{"compound": "Cu8Sn3RuSe4S8", "space_group": "Cm", "method": "HSE", "calculated band gap [eV]": 0.68}
{"compound": "UReB3", "space_group": "P63/mmc", "method": "r²SCAN", "calculated band gap [eV]": 0.00}
{"compound": "In₁₇GaAl₁₈P₃₆", "space_group": "Pm", "method": "r2SCANh", "calculated band gap [eV]": 2.36}
{"compound": "Y18Cu6GeSi5S42", "space_group": "R3", "method": "r2SCANh", "calculated band gap [eV]": 2.71}
{"compound": "Sc₂TeSe₂", "space_group": "Fddd", "method": "HSE06+D3", "calculated band gap [eV]": 0.52}
{"compound": "α-Bi₂Mo₃O₁₂", "experiment": "band gap 2.88 eV", "method": "HSE", "calculated band gap [eV]": 3.69}
{"compound": "TaSi₁₅B₈P₈", "space_group": "C2", "method": "HSE", "calculated band gap [eV]": 0.55}
{"compound": "tetragonal LaVO₄", "space_group": "I4₁/amd", "experiment": "LaVO4 (monoclinic monazite, P21/c): band gap 3.5 eV (powder)", "method": "G0W0 with spin-orbit coupling", "calculated band gap [eV]": 5.22}
{"compound": "Pt₁₅MoSe₁₆", "space_group": "Fmm2", "method": "HSE", "calculated band gap [eV]": 0.71}
{"compound": "(NH₃OH)₂C₄O₄N₁₀·H₂O", "space_group": "P1̄", "method": "HSE", "calculated band gap [eV]": 2.55}
{"compound": "Hf2Ga", "space_group": "I4/mcm", "experiment": "band gap 0 eV (C16 (Al2Cu type), a metal, no gap)", "method": "r2SCAN+rVV10", "calculated band gap [eV]": 0.00}
{"compound": "SrZn(SeO₃)₂", "space_group": "P2₁/c", "method": "G0W0 with spin-orbit coupling", "calculated band gap [eV]": 7.17}
{"compound": "HgGa₂O₄", "space_group": "Fd3̄m", "method": "HSE", "calculated band gap [eV]": 2.16}
{"compound": "Pb₅Te₄Se", "space_group": "I4/mmm", "method": "HSE", "calculated band gap [eV]": 0.86}
{"compound": "Rh₆AuIn₅", "space_group": "Cmmm", "method": "r²SCAN", "calculated band gap [eV]": 0.00}
{"compound": "Hf3Te2", "space_group": "I4/mmm", "method": "r2SCAN+rVV10", "calculated band gap [eV]": 0.00}
{"compound": "Bi3GeS6", "space_group": "R-3", "method": "HSEsol", "calculated band gap [eV]": 0.64}
{"compound": "TmFe4Ge2", "space_group": "P42/mnm", "method": "r²SCAN", "remark": "4f levels left out", "calculated band gap [eV]": 0.00}
{"compound": "Ba₃Al₂P₄", "space_group": "Pnma", "method": "HSE06 with spin-orbit coupling", "calculated band gap [eV]": 2.00}
{"compound": "Hf₅Sn₂", "space_group": "P3̄m1", "method": "r²SCAN", "calculated band gap [eV]": 0.00}
{"compound": "Sn₂SiSe₆", "space_group": "Ibam", "method": "r2SCAN+rVV10", "calculated band gap [eV]": 1.33}
{"compound": "AgSc7Hf16N16", "space_group": "Fmmm", "method": "GGA-PBEsol", "calculated band gap [eV]": 0.00}
{"compound": "Zn₂BeO₃", "space_group": "Imm2", "method": "DD-r2SCANH with spin-orbit coupling", "calculated band gap [eV]": 4.83}
{"compound": "In₃O₃N", "space_group": "R3̄m", "method": "HSE", "calculated band gap [eV]": 1.41}
{"compound": "CsCd(NO₂)₃", "space_group": "R3", "method": "HSE", "calculated band gap [eV]": 4.21}
{"compound": "Y₂CoGe₄", "space_group": "Amm2", "method": "r²SCAN", "calculated band gap [eV]": 0.00}
{"compound": "K2NiF4-type Ca₂GeO₄", "method": "HSE", "calculated band gap [eV]": 5.11}
{"compound": "Ag₂MgGeS₄", "space_group": "I4̄", "method": "HSE", "calculated band gap [eV]": 2.42}
{"compound": "KBiO2", "space_group": "C2/c", "method": "HSE", "calculated band gap [eV]": 2.62}
{"compound": "BaCu₂O₂", "space_group": "I4₁/amd", "method": "HSE", "calculated band gap [eV]": 2.60}
{"compound": "NbVP", "space_group": "Pnma", "method": "r²SCAN", "calculated band gap [eV]": 0.00}
{"compound": "Ti₂CN", "space_group": "P4/mmm", "method": "GGA-PBEsol", "calculated band gap [eV]": 0.00}